First-principles data

Mg5ZnSSe5 (R3) by evGW0@r²SCAN → computed smallest direct gap 4.378 eV
IrPd4Zn5 (P4/mmm) by DFT (r2SCAN) → density of states within about 0.2 eV of the Fermi level 0.260 states/eV per atom
Sr4Ir4Ga2SiGe (I4mm) by DFT (r2SCAN) → density of states within about 0.4 eV of the Fermi level 0.456 states/eV per atom
perovskite magnesium metagermanate by DFT (PBEsol) (remark: without LO-TO splitting) → highest zone-center phonon 738 cm-1 [experimental value: MgGeO3 (R-3): highest zone-centre phonon = 719 cm⁻¹ (powder, 293 K, Raman spectroscopy)]
Cr3Si-type Mo3Al, +2% [111] uniaxial strain by MACE-MPA-0 (machine-learned potential) → volume 15.4 Å³/atom
TaNbNi3 (P4mm) by DFT (r2SCAN) → lattice constant a 3.152 Å, lattice constant c 13.60 Å, density 11.06 g/cm³, mean distance to the nearest neighbour 2.580 Å
NiB2SiO6 (R-3) by AM05 → magnetic moment 0.20 μB/atom
Ge2TiSiO8 (Pmmm) by DD-r²SCANH → computed smallest direct gap 3.612 eV
Ti5Al11 (P4mm), +1.2% [110] uniaxial strain by DFT (PBEsol) → density of states within about 0.4 eV of the Fermi level 0.484 states/eV per atom, energy relative to the unstrained cell 1.361 meV/atom, uniaxial stress, positive in tension 2.465 GPa
Fe3GeO4 (I-42m) by DFT (PBEsol) (remark: not the ground state) → volume 12.5 Å³/atom
Ca4SbBr5 (C2/m), +3% [010] uniaxial strain by DFT (PBEsol) → hole mass (harmonic mean over directions) 0.553 m_e, energy relative to the unstrained cell 3.425 meV/atom, uniaxial stress, positive in tension 1.125 GPa
Hf3TiS4Se4 (P-3m1) by r²SCAN+D3(BJ) → volume 22.9 Å³/atom